With MACE-MPA-0 (machine-learned potential), we obtain for orthorhombic Al3PAs2 (No. 44) a volume of 22.4 Å³ per atom.
Experiment gives MoN (P63mc) a volume of 10.01 Å³/atom (diffraction). Calculations on hexagonal MoN (No. 194) with GGA-PBEsol yield a volume of 9.8 Å³ per atom.
With rSCAN, we obtain for KAlF4 (I-4m2) a mean electron effective mass of 0.58 electron masses.
With r²SCAN, we obtain for Co2Cu2AlGaAs2 (Pm) (1 + 1 superlattice) (remark: doubtful: it includes the strain energy of another functional's geometry) a formation energy of -0.10 eV per atom.
With GGA-PBE, we obtain for a nanosheet of WSTe (remark: doubtful) an ionization potential of 4.24 eV.
With GGA-PBEsol, we obtain for orthorhombic HfGeSi2O8 (No. 25) (periodic 2/2 multilayer) a hole mass (harmonic mean over directions) of 1.562 m_e.
With GGA-PBE, we obtain for CsO (Immm) a mean electron effective mass of 0.50 electron masses.
With r²SCAN+rVV10, we obtain for VGeSe4 (P-3m1) (1 + 1 superlattice) a calculated band gap of 0.00 eV.